DFT results

formula & symmetry & functional & remark & result & experimental value \\
\hline
AlVO3 & R-3 & r²SCAN+U & - & formation energy from the elements -2.93 eV per atom & - \\
calcium manganese germanide (CaMn3Ge) & I4/mmm & r²SCAN & - & formation energy from the elements -0.31 eV per atom & - \\
intermetallic Ti3W & P2_1/m & r²SCAN & - & V/N 16.8 Å3/atom & - \\
intermetallic HfMnZn2 & P2_1 & r²SCAN & - & V/N 15.8 Å3/atom & - \\
MgAl2S4 & R-3m & r²SCANh & - & V/N 21.0 Å3/atom & MgAl2S4 (Pnma): volume = 19.10 Å³/atom (diffraction) \\
MoO & P41 & r²SCAN & - & V/N 11.7 Å3/atom & - \\
indium aluminum oxide (In2AlO4) & P-1 & r²SCAN & - & V/N 12.6 Å3/atom & - \\
zinc aluminum selenide (ZnAl2Se4) & I4_1/a & r²SCAN & - & formation energy from the elements -0.94 eV per atom & - \\
FeNb11O12 & I4/mmm & r²SCAN & - & site magnetic moment (max.) 3.12 μB; saturation magnetisation μ_0M_s 0.00 T; absolute value of the spin polarization at E_F 0.00 %; E(lowest non-FM order) − E(FM) -43 meV per magnetic atom & - \\
GeSi2Te5 & P2_1/c & HSE06+D3 & - & net magnetic moment μ 0.00 μ_B/atom & - \\
calcium silver gold arsenide (Ca2AgAuAs2) & Pmmn & r²SCAN & - & V/N 22.4 Å3/atom & - \\
WFe4B2P & I4/mcm & r²SCAN & - & V/N 10.5 Å3/atom & - \\
(11-20) intermetallic Ti2MoFe6 surface & R-3m & r²SCAN & - & surface energy γ 2.60 J/m² & - \\
Ge2Si & P-3m1 & r²SCAN & - & theoretical min. direct gap 1.03 eV & - \\
indium titanium nitride (InTi3N3) & P4/nmm & r²SCAN & - & V/N 12.2 Å3/atom & - \\
zinc aluminum arsenide (Zn3AlAs3) & P2/m & r²SCAN+rVV10 & - & V/N 20.9 Å3/atom & - \\
Ni2Si3O6(CO3)2 & C2/m & r²SCAN+U & - & net magnetic moment μ 0.00 μ_B/atom & - \\
barium titanium arsenide (BaTiAs2) & P4/nmm & r²SCAN & - & formation energy from the elements -1.21 eV per atom & - \\
Al2N & Pc & r²SCAN & - & V/N 12.5 Å3/atom & - \\
vanadium nickel antimonide (VNiSb) & F-43m & r²SCAN+rVV10 & - & V/N 16.6 Å3/atom & - \\
SrGe2O4 & P21/c & r²SCAN & - & theoretical min. direct gap 4.27 eV & - \\
iron boride (FeB2) & Pnma & r²SCAN & - & theoretical min. direct gap 0.78 eV & - \\
hafnium vanadium oxide (HfV2O5) & Cmcm & r²SCAN+U+rVV10 & - & site magnetic moment (max.) 1.49 μB; saturation magnetisation μ_0M_s 0.00 T; E(lowest non-FM order) − E(FM) -12 meV per magnetic atom & - \\
CeMnSe3 & Pnma & r²SCAN & the magnetic order is undecided & net magnetic moment μ 1.00 μ_B/atom & - \\
Zn2GeO3 & P212121 & r²SCAN & - & net magnetic moment μ 0.00 μ_B/atom & - \\
indium boride (In4B) & P2/m & r²SCAN & - & formation energy from the elements 0.06 eV per atom & - \\
Zn2AlO2(AsO4) & Cmcm & r²SCAN+rVV10 & - & density 5.25 g cm⁻³; energy relative to competing phases 36 meV per atom; cohesive energy 4.74 eV per atom & - \\
zinc molybdenum nitride (ZnMoN2) & P-6m2 & HSE & - & theoretical E_g 0.47 eV & - \\
Pd2HfO6 & C2/m & r²SCAN & - & net magnetic moment μ 0.00 μ_B/atom & - \\
KTcO(AsO4) & P-1 & r²SCAN & - & formation energy from the elements -1.66 eV per atom & - \\
CuSO4·5H2O & P-1 & r²SCAN+rVV10 & - & density 2.39 g cm⁻³; energy relative to competing phases -2 meV per atom; cohesive energy 3.82 eV per atom & density = 2.284 g/cm³ (triclinic, single crystal) \\
potassium silver iron fluoride (KAgFeF6) & I-4 & r²SCAN+U & - & V/N 15.6 Å3/atom & - \\